## rhombohedral Sc3GaO6 (space group R3), +3% (11-20) biaxial strain
revTPSS results
mean electron mass: 1.64 m_e

## rhombohedral Ta3WC4 (space group R-3m), uniaxial strain ε = -2% along [0001]
PET-MAD-S 1.6 (machine-learned potential) results
volume: 10.8 Å³/atom

## B2 AuMg (space group Pm-3m)
PBE results
volume: 18.1 Å³/atom
observed: volume = 17.48 Å³/atom (diffraction)

## NaNbO3 (space group R3c)
PBEsol results
volume: 11.9 Å³/atom
observed: volume = 11.93 Å³/atom (84 K, diffraction)

## ScGaN2 (space group R-3m)
PBEsol results
volume: 10.3 Å³/atom

## hexagonal NbSSe (space group P-6m2), +0.75% (0001) biaxial strain
PBE+D3(BJ) results
energy relative to the unstrained cell: 1.233 meV/atom
mean in-plane stress, positive in tension: 1.568 GPa

## tetragonal ZrOS, -1% (001) biaxial strain
LDA results
energy relative to the unstrained cell: 3.036 meV/atom
mean in-plane stress, positive in tension: -3.763 GPa

## hexagonal LaNi2Zn (space group P6_3/mmc), -1.5% (10-10) biaxial strain
MACE-MPA-0 (machine-learned potential) results
energy relative to the unstrained cell: 3.291 meV/atom
mean in-plane stress, positive in tension: -2.156 GPa

## tetragonal HfSnSi2O8 (space group I-4m2), uniaxial strain ε = -1% along [001]
PBEsol results
theoretical smallest direct gap: 2.956 eV

## rhombohedral ordered GaTe0.5Se0.5 (space group R3m)
GW (G0W0@PBE) results
theoretical smallest direct gap: 1.121 eV
observed: GaTe0.5Se0.5 (alloy, monoclinic, C2/m): band gap = 1.8 eV (nanostructure, photoluminescence)

## anatase TiO2 (space group I41/amd), +0.8% biaxial strain in the (100) plane
GFN1-xTB (tight binding) results
volume: 10.2 Å³/atom
observed: unstrained TiO2 (I41/amd): volume = 11.35 Å³/atom (298 K, diffraction)

## HoAgS2 (space group I41/amd), on the lattice of HoAgSe2
r2SCAN results
largest spin moment on one atom: 3.884 μB

## Nb8C3N5 (space group Amm2), +2.25% uniaxial strain along [010]
MACE-MPA-0 (machine-learned potential) results
energy relative to the unstrained cell: 8.650 meV/atom
uniaxial stress, positive in tension: 11.08 GPa

## tetragonal ordered Mg1.5Cd1.5P2 (space group P-42m)
LDA results
remark: doubtful: it includes the strain energy of another functional's geometry
energy of formation: -0.16 eV/atom

## orthorhombic TaNbS5 (space group Amm2)
PBEsol results
energy of formation: -0.64 eV/atom

## In4GaSb5 (space group Cm), +2.4% biaxial strain in the (001) plane, other dimensions held
PBE results
mean distance to the nearest neighbour: 2.845 Å
shortest distance from In to its first shell of neighbours: 2.898 Å
longest distance from In to its first shell of neighbours: 2.936 Å

## orthorhombic ordered Si2.5Ge0.5C2 (space group Imm2), ε = -3% along [010], all other strain components zero
PBEsol results
density of states within about 0.2 eV of the Fermi level: 0.088 states/eV per atom
energy relative to the unstrained cell: 12.52 meV/atom
uniaxial stress, positive in tension: -11.17 GPa

## rhombohedral ordered Zr0.5Ti0.5N (space group R-3m)
PBE results
volume: 10.9 Å³/atom

## monoclinic ordered Sn0.25Ge0.25Si0.5O2 (space group Pm), -0.75% (001) biaxial strain
PBEsol results
longest distance from Si to its first shell of neighbours: 1.846 Å
strain normal to the (001) plane: 0.807 %

## trigonal Ga6N3P2As (space group P3m1)
LDA results
volume: 15.6 Å³/atom

## monoclinic KInP2S7 (space group C2), +3% (010) biaxial strain
r2SCAN results
density: 2.489 g/cm³
mean distance to the nearest neighbour: 2.203 Å
shortest distance from P to its first shell of neighbours: 2.009 Å
longest distance from P to its first shell of neighbours: 2.172 Å
strain normal to the (010) plane: -1.508 %
observed: unstrained KInP2S7 (phase not stated): density = 2.686 g/cm³ (single crystal, calculated from X-ray cell)

## tetragonal LaScO3 (space group I4/mcm)
RPBE results
theoretical band gap: 3.39 eV
observed: LaScO3 (Pnma): band gap = 6.0 eV (onset of optical conductivity)

## tetragonal Cs2BaPbBr6 (space group P4/mmm)
PBE results
volume: 47.2 Å³/atom

## trigonal FePtNi2 (space group P-3m1)
EAM (force field) results
elastic constant C44: 62.22 GPa
Poisson's ratio (Hill average): 0.358
longitudinal speed of sound in a polycrystal: 4.347 km/s
transverse speed of sound in a polycrystal: 2.043 km/s
elastic Debye temperature: 300.6 K